Simulation summary

r²SCAN+D3(BJ)-ATM predicts that LaOBr in P4/nmm (under an applied pressure of 1.5 GPa) has a volume of 20.8 A^3/atom. Measurements on LaOBr (P4/nmm) at ambient pressure find a volume of 21.31 Å³/atom (diffraction).
DFT (PBEsol) gives SrNiCl₆ in R3̄m a bulk modulus B0 of 18 GPa.
HSE06 hybrid DFT predicts that In₂Al₂P₃As in P4̄m2 (-1.5% strain applied along the [110] axis) has a cell length a of 4.032 Å, a length of lattice vector c of 11.54 Å, a mass per unit volume of 3.997 g/cm³, an average nearest-neighbor distance ⟨dNN⟩ of 2.456 Å, a shortest Al–neighbor distance in the first coordination shell of 2.394 Å and a longest center-to-vertex distance in the Al coordination polyhedron of 2.405 Å.
vdW-DF-C09 predicts that Ag₂CdSiTe₄ in I4̄2m has a volume of 30.7 A^3/atom.
DFT (PBEsol) predicts that LaMn₂Si₂ in I4/mmm has a magnetization M of 0.67 μ_B/atom. As measured, it has a net moment of 0.688 μB/atom (give or take 0.08, the ferromagnetic component of a canted order, at 3 K, by neutron diffraction, on a powder).
DFT (PBEsol) predicts that Nb₂TiSiC₄ in P3m1 (sheared by +4.5% between the [11̄00] and [0001] axes) (remark: without LO-TO splitting) has a highest phonon wavenumber at q = 0 (without LO–TO splitting) of 706 cm^-1.
rVV10 predicts that Sb₄AsPS₄ in Cm has a bulk modulus B0 of 34 GPa.
DFT (PBEsol) predicts that Ga₅PAsSb₃ in Imm2 (under an applied pressure of 1 GPa) has a volume of 25.1 A^3/atom.
HSE06 hybrid DFT predicts that TaCu₂Al in P4mm (remark: doubtful: it includes the strain energy of another functional's geometry) has a formation enthalpy of -0.13 eV atom⁻¹.
TPSS predicts that V₂CuCS₂ in P3m1 has a formation enthalpy of -0.61 eV atom⁻¹.
r2SCAN meta-GGA gives InAl₅N₄As₂ in R3 ((0001) in-plane biaxial strain of +2.4%) an E_strained − E_unstrained of 14.54 meV/atom and a mean biaxial stress (tension positive) of 5.952 GPa.
HSEsol predicts that NaLiH₂Se₂ in P1 has a theoretical bandgap energy of 3.64 eV.
MACE-MPA-0 (machine-learned potential) gives Cs2CuAuCl6 in I4/mmm (remark: without LO-TO splitting) a highest phonon wavenumber at q = 0 (without LO–TO splitting) of 381 cm^-1.
r²SCAN+D3(BJ) predicts that As₂Sb₂S₃ in R3̄m (remark: doubtful: it relaxed to a cell whose proportions differ from the given one's by over 8%) has a minimum optical phonon frequency ω_min at the Γ point (imaginary modes negative) of -99.85 cm^-1.
DFT (PBEsol) predicts that RbScC₂S₂O₄ in P1̄ has a bulk modulus B0 of 26 GPa.
r2SCAN meta-GGA gives CaMgAl₄ in F4̄3m a cell length a of 7.819 Å, a mass per unit volume of 2.394 g/cm³ and an average nearest-neighbor distance ⟨dNN⟩ of 2.922 Å.
HISS gives In₂Ga₂AlAs₅ in I4̄m2 a theoretical smallest direct gap of 1.543 eV.
r²SCAN-L gives half-Heusler TiCoSb (-3% strain applied along the [110] axis) an E_strained − E_unstrained of 9.935 meV/atom and a uniaxial tensile stress (negative in compression) of -5.998 GPa.
r²SCAN+rVV10 gives NbReMo₂Se₈ in Pmm2 a volume of 20.6 A^3/atom.
DFT-LDA gives NaH₂N in P4̄2₁m ((001) in-plane biaxial strain of -1.5%) a theoretical smallest direct gap of 2.781 eV.
HISS gives CdO in Fm-3m (+2.4% biaxial strain in the (001) plane) (remark: doubtful) a theoretical smallest direct gap of 3.210 eV. In the lab, CdO (Fm-3m) shows a smallest direct gap of 2.26 eV (polycrystal, optical, degenerate n-type, annealed at 900 C, Burstein shifted, photocurrent spectroscopy).
r²SCAN+D3(BJ) predicts that ZrTe in P4/nmm ((001) in-plane biaxial strain of +2.4%) has a cell length a of 3.867 Å, a mass per unit volume of 7.066 g/cm³, an average nearest-neighbor distance ⟨dNN⟩ of 2.969 Å, a shortest Zr–neighbor distance in the first coordination shell of 2.969 Å, a longest center-to-vertex distance in the Zr coordination polyhedron of 3.302 Å and a strain perpendicular to the (001) plane of -2.344 %.
DFT-LDA gives KScO2 in P63/mmc a minimum optical phonon frequency ω_min at the Γ point (imaginary modes negative) of 81.43 cm^-1, a ⟨ε∞⟩ of 3.970, a mean long-wavelength refractive index of 1.992 and an extraordinary minus ordinary refractive index of -0.173.
r2SCAN meta-GGA predicts that CuAg₂C₃N₃S₃ in Cm ((001) in-plane biaxial strain of +2.4%) has a theoretical bandgap energy of 2.27 eV.